CHGNet 0.3.0 (machine-learned potential) gives hcp Ta [P63/mmc] (remark: doubtful: it relaxed to a cell whose proportions differ from the given one's by over 8%) a volume per atom of 18.8 Å3/atom. In the lab, Ta (P-421m) shows a volume of 18.41 Å³/atom (diffraction).
DFT-HSE06 gives AsIn$_2$Sb [P3m1, No. 156] (keeping the In$_2$PSb lattice) a computed electronic band gap of 0.00 eV. As measured, InAs0.50Sb0.50 (alloy, zinc blende, F-43m) has a band gap of 0.11 eV (film, 5 K, magneto-infrared transmission).
r2SCAN+rVV10 gives CoGe$_4$NiPd$_2$ [Pm, No. 6] a computed electronic band gap of 0.00 eV.
MACE-MPA-0 (machine-learned potential) gives AlHfN$_3$Zr [P3m1, No. 156] a shear modulus (VRH average) of 106.4 GPa, a Young's modulus E in the Hill approximation of 275.6 GPa, a C$_{11}$ of 378.5 GPa, a C$_{12}$ of 164.2 GPa, a C$_{13}$ of 128.4 GPa and a C$_{33}$ of 412.6 GPa.
DFT-PBE predicts that Ag$_5$CuSn$_2$ [Pmm2, No. 25] has an E$_f$ of 0.01 eV per atom.
HSE06@PBE predicts that ZnO (zinc oxide) (pressure: 8 GPa) has a computed electronic band gap of 2.69 eV. As measured, ZnO (hexagonal, P63mc) at ambient pressure has a band gap of 3.35 eV.
DFT-PBEsol predicts that AlW [Cmmm, No. 65] (keeping the TiW lattice) has a minimum optical phonon frequency ω$_{min}$ at the Γ point (imaginary modes negative) of -80.99 1/cm.
DFT-PBEsol predicts that CuMnO$_2$ [P-1, No. 2] (+4.5% (001) biaxial strain, out-of-plane dimension fixed) has a mean nearest-neighbour distance of 1.865 angstrom, a shortest center-to-vertex distance in the Mn coordination polyhedron of 1.939 angstrom and a largest Mn–ligand distance in the first coordination shell of 1.959 angstrom.